Simulation summary

We ran r²SCAN on Ra2LaMoO6 (Fm-3m) (remark: without LO-TO splitting) and found that its top optical phonon is 752 cm-1.

We ran r²SCAN on Be2Sn2PAs3 (C2) (+3% biaxial strain in the (001) plane, other dimensions held) (remark: without LO-TO splitting) and found that its top optical phonon is 478 cm-1.

We ran r²SCAN+D3(BJ) on H4SnAs2F2 (C2/m) (remark: without LO-TO splitting) and found that its top optical phonon is 2304 cm-1.

We ran r²SCAN+D3(BJ) on Sr2H4SeS3 (Cm) (uniaxially strained by -2% along [001]) (remark: without LO-TO splitting) and found that its top optical phonon is 2685 cm-1.

When CaCdHgF6 (Imm2) is calculated with SevenNet-l3i5 (machine-learned potential) (remark: without LO-TO splitting), the top optical phonon is 353 cm-1.

When La3Au3Bi2SbH3 (R3) is calculated with HSE06 (remark: without LO-TO splitting), the top optical phonon is 1419 cm-1.

When Al2In2PAsSb2 (Fmm2) (uniaxially strained by -1% along [100]) is calculated with HSE06 (remark: without LO-TO splitting), the top optical phonon is 373 cm-1.

We ran PBEsol on BiTeF (P6_3mc) (-1% equibiaxial strain in (0001)) (remark: without LO-TO splitting) and found that its top optical phonon is 217 cm-1.

When ordered In0.2Al0.8P (Imm2) is calculated with PBEsol (remark: without LO-TO splitting), the top optical phonon is 446 cm-1.

We ran PET-OMat-S (machine-learned potential) on Ru2CoCu (R-3m) (remark: without LO-TO splitting) and found that its top optical phonon is 263 cm-1.

When Sn2MgO2Cl2 (C2/m) is calculated with rVV10 (remark: without LO-TO splitting), the top optical phonon is 479 cm-1.

Measurements on unstrained Ge3N4 (Fd-3m) find a highest zone-centre phonon of 856 cm⁻¹ (powder, Raman spectroscopy). When γ-Ge3N4 (Fd-3m) (uniaxially strained by +1% along [001]) is calculated with PBEsol (remark: without LO-TO splitting), the top optical phonon is 820 cm-1.